TaTe4 (space group #124) (uniaxially strained by -0.8% along [001]) was studied in optB88-vdW, where its calculated electronic band gap equals 0.00 eV. As measured, unstrained TaTe4 (P4/mcc) has a band gap of 0 eV (metallic, no gap).
Cs2SrSn2Se2S2 (space group #12) was studied in DFT-PBEsol, where its calculated electronic band gap equals 0.81 eV.
Within HSE06+D3(BJ), 1T-PdSe2 (space group P-3m1) (at 2 GPa) is found to have a calculated electronic band gap of 0.00 eV. Measurements on PdSe2 (layered pentagonal, Pbca) at ambient pressure find a band gap of 0.5 eV (optical transmission and reflection).
Within DFT-PBEsol, Zn2TeSe (space group #8) ((001) in-plane biaxial strain of +1.6%) is found to have a calculated electronic band gap of 1.06 eV. As measured, unstrained ZnSe0.5Te0.5 (alloy, F-43m) has a band gap of 2.12 eV.
MnMo4 (space group #166) was studied in DFT-PBEsol (remark: not the ground state), where its calculated electronic band gap equals 0.00 eV.
Within MGGAC, Rh4AlGaSi4 (space group #12) is found to have a calculated electronic band gap of 0.00 eV.
Within DFT-r2SCAN, Sr4NBiO (space group I4mm) is found to have a calculated electronic band gap of 0.77 eV.
Within DFT (LDA), NbWTe4 (space group #10) is found to have a calculated electronic band gap of 0.00 eV.
Within DD-r2SCANH, ZrS2 (space group #186) (uniaxially strained by +2.4% along [0001]) (remark: doubtful: the step to a band edge, which was taken from another method's bands, may not hold here) is found to have a calculated electronic band gap of 2.04 eV. Experiment gives unstrained ZrS2 (P-3m1) a band gap of 1.82 eV.
NiYScSiO6 (space group R3) was studied in DD-r2SCANH, where its calculated electronic band gap equals 6.37 eV.
half-Heusler TaRuSb (uniaxially strained by +1.2% along [001]) was studied in PBEsol+DMFT, where its calculated electronic band gap equals 0.66 eV.
Al7P4Sb2As (space group #1) was studied in DFT-HSE06, where its calculated electronic band gap equals 1.90 eV.